DFT results

When Ag1 K2 Li3 O8 V2 (space group P$\bar{4}$) is calculated with LAK (remark: doubtful), the harmonic average of the effective mass of holes over crystal directions is 5.741 m₀.
When chalcopyrite CuAlSe$_2$ (space group I$\bar{4}$2d) is calculated with WC, the harmonic average of the effective mass of holes over crystal directions is 0.358 m₀.
We ran r2SCAN+SOC on ZrTiPt2Si2 (space group R3m) and found that its harmonic average of the effective mass of holes over crystal directions is 0.570 m₀.
We ran PBEsol on ordered Mg$_{0.5}$Zn$_{0.25}$Cd$_{0.25}$S$_{0.75}$Se$_{0.25}$ (space group Amm2) and found that its harmonic average of the effective mass of holes over crystal directions is 0.459 m₀, its polycrystalline shear modulus in the Voigt-Reuss-Hill approximation is 19.71 GPa, its Hill-averaged Young's modulus is 53.22 GPa, its maximum phonon frequency at Γ (simulation cell) is 337.8 cm^-1, its alloy formation enthalpy from the Amm2 parent compounds Mg$_2$Cd$_2$S$_3$Se and Mg$_2$Zn$_2$S$_3$Se is 19.84 meV per atom and its Poisson's ratio (Hill) is 0.350.
When ordered In$_{0.2}$Al$_{0.8}$P$_{0.6}$As$_{0.4}$ (space group Imm2) is calculated with r2SCAN, the harmonic average of the effective mass of holes over crystal directions is 0.326 m₀.
When ordered Ga$_{0.6}$Al$_{0.4}$As$_{0.5}$P$_{0.3}$Sb$_{0.2}$ (space group C2) is calculated with PBEsol, the harmonic average of the effective mass of holes over crystal directions is 0.167 m₀ and the alloy formation enthalpy from the Imm2 parent compounds Ga$_3$Al$_2$P$_4$Sb and Ga$_3$Al$_2$As$_4$Sb is 3.842 meV per atom.
When Cs2GeBr6 (space group Fm-3m) is calculated with BLYP+D3(BJ) (remark: doubtful), the harmonic average of the effective mass of holes over crystal directions is 1.545 m₀.
When zinc-blende MgSe is calculated with HSE06, the harmonic average of the effective mass of holes over crystal directions is 0.533 m₀.
We ran r2SCAN on Bi1 Br5 Sr4 (space group C2/m) and found that its harmonic average of the effective mass of holes over crystal directions is 0.539 m₀.
When Cd4 S1 Se3 Te2 Zn2 (space group Cm) is calculated with r2SCAN, the harmonic average of the effective mass of holes over crystal directions is 0.213 m₀.
When ordered Sn$_{0.75}$Si$_{0.25}$O$_2$ (space group P$\bar{4}$m2) is calculated with HSE06 (remark: doubtful), the harmonic average of the effective mass of holes over crystal directions is 3.182 m₀.
We ran TASK on Al1 Co1 Li1 Ta1 (space group F$\bar{4}$3m) and found that its harmonic average of the effective mass of holes over crystal directions is 0.429 m₀.
We ran PBEsol on As2 Ca1 O8 Sr2 (space group R$\bar{3}$m) and found that its harmonic average of the effective mass of holes over crystal directions is 2.314 m₀, its polycrystalline shear modulus in the Voigt-Reuss-Hill approximation is 39.99 GPa, its Hill-averaged Young's modulus is 105.1 GPa, its C$_{11}$ is 142.7 GPa, its C$_{12}$ is 54.20 GPa and its C$_{13}$ is 63.42 GPa.
We ran r2SCAN on YInI6 (space group C2) and found that its harmonic average of the effective mass of holes over crystal directions is 1.192 m₀.
When Ge2HfTiO6 (space group R3m) is calculated with PBEsol, the harmonic average of the effective mass of holes over crystal directions is 1.442 m₀, the polycrystalline shear modulus in the Voigt-Reuss-Hill approximation is 45.58 GPa, the Hill-averaged Young's modulus is 122.1 GPa, the C$_{11}$ is 248.8 GPa and the C$_{12}$ is 134.5 GPa.
When Cs2KMoBr6 (space group Fm-3m) is calculated with r2SCAN, the harmonic average of the effective mass of holes over crystal directions is 2.811 m₀ and the maximum local spin moment is 2.516 μ_B.
When ordered Mg$_{0.75}$Zn$_{0.25}$CN$_2$ (space group C2) is calculated with HSE06 (remark: doubtful), the harmonic average of the effective mass of holes over crystal directions is 2.136 m₀.
When Hf3 S5 Te1 (space group P31m) is calculated with r2SCAN, the harmonic average of the effective mass of holes over crystal directions is 0.393 m₀.
We ran r2SCAN+D3(BJ) on ordered Sr$_{0.5}$Ca$_{0.5}$AsP$_2$ (space group P1) and found that its harmonic average of the effective mass of holes over crystal directions is 0.475 m₀.
We ran r2SCAN on ordered Na$_{0.8}$Li$_{0.2}$I (space group Immm) and found that its harmonic average of the effective mass of holes over crystal directions is 0.823 m₀.
We ran WC on ordered Zn$_{0.5}$Mg$_{0.25}$Cd$_{0.25}$S$_{0.75}$Se$_{0.25}$ (space group Pm) (remark: doubtful) and found that its harmonic average of the effective mass of holes over crystal directions is 0.628 m₀.
When Ba4 O12 Ru1 Ta2 Zr1 (space group R$\bar{3}$m) is calculated with r2SCAN (remark: doubtful), the harmonic average of the effective mass of holes over crystal directions is 7.901 m₀.
We ran LDA on an ultrathin sheet of S8 Sn3 Ti1 (space group P2/m) (1 layer) and found that its harmonic average of the effective mass of holes over crystal directions is 0.290 m₀.
We ran vdW-DF2 on ordered Cd$_{0.2}$Zn$_{0.8}$Se$_{0.4}$Te$_{0.6}$ (space group Cm) and found that its harmonic average of the effective mass of holes over crystal directions is 0.147 m₀.
We ran PBEsol on As4 Ga7 N3 (space group R3) and found that its harmonic average of the effective mass of holes over crystal directions is 0.765 m₀.
When an ultrathin sheet of ordered HfS$_{0.5}$Se$_{1.5}$ (space group P2$_1$/m) (2 layers) is calculated with r2SCAN+D3(BJ), the harmonic average of the effective mass of holes over crystal directions is 0.209 m₀.
We ran PBEsol on Ba1 Se6 Ta2 (space group C2/m) and found that its harmonic average of the effective mass of holes over crystal directions is 0.293 m₀.
We ran r2SCAN on HfZr2TiS4O4 (space group C2) and found that its harmonic average of the effective mass of holes over crystal directions is 0.360 m₀.
When S2 Se2 Si1 Sn2 (space group Cm) is calculated with HSE06 (remark: doubtful: the cells may differ in a second way, such as a distortion that only some of them made, so their differences needn't come from the stated change), the harmonic average of the effective mass of holes over crystal directions is 0.478 m₀.
We ran HISS on InCrO3 (space group R-3) and found that its harmonic average of the effective mass of holes over crystal directions is 1.683 m₀ and its maximum local spin moment is 2.644 μ_B. As measured, InCrO3 (Pnma) has an ordered moment of 2.5 μB (for Cr, at 1.5 K, by neutron diffraction, on a polycrystal).
When Ca1 Cu2 Se3 Si1 Te1 (space group Cm) is calculated with HSE06, the harmonic average of the effective mass of holes over crystal directions is 0.549 m₀.
We ran MVS on Ag1 As1 Li2 S3 Se1 (space group Cm) and found that its harmonic average of the effective mass of holes over crystal directions is 1.434 m₀.